Formula & Space group & Functional & max. atomic moment [Bohr magnetons] & Magnetic polarization J [T] & Spin polarization ratio at the Fermi energy (absolute value) [%] & Energy change from FM to the most stable non-FM ordering [meV per magnetic atom] & measured \\
\hline
chromium diiodide & P312 & r2SCAN+rVV10 & 3.87 & 0.49 & 100 & 23 & CrI2 (Cmc21): ordered moment 2.95 μB (for Cr, 8 K, time-of-flight neutron powder diffraction) \\